DFT results

Compound	Symmetry	experiment	Functional	Result
orthorhombic K₂CuF₄	Cmce	-	PBEsol	strongest hopping in the frontier d bands 0.071 eV; spread of the frontier d orbitals' levels 0.00 eV; width of the frontier d band 0.49 eV; dimensions in which the strong hoppings join the ions 1
CsPO3	Pnma	-	HSE06	theoretical least direct gap 6.70 eV
tetragonal Li₂MoCl₄	P4/mcc	-	r2SCAN+U+rVV10	largest atomic moment 2.60 μB; magnetisation 0.00 T; lead of parallel spins over the best other order -456.3 meV per magnetic atom
orthorhombic CsSnF₃	Cmcm	CsSnF3 (P21/c): volume 22.72 Å³/atom (296 K, diffraction)	r2SCAN+rVV10	volume 23 Å³ per atom
CuHgSeBr	Pmma	-	r2SCAN+rVV10	energy of formation -0.3 eV per atom
C2N2S2	C2	-	rev-vdW-DF2	density 1.73 g/cm³; energy above competing phases 545 meV/atom
rock salt MnO	Fm3̄m	ordered moment 4.58 μB (for Mn)	r2SCAN+U+rVV10	largest atomic moment 4.24 μB; magnetisation 0.00 T; lead of parallel spins over the best other order -75 meV per magnetic atom
orthorhombic LaEr₃CO₄	Cmc2₁	-	PBE	volume 15 Å³ per atom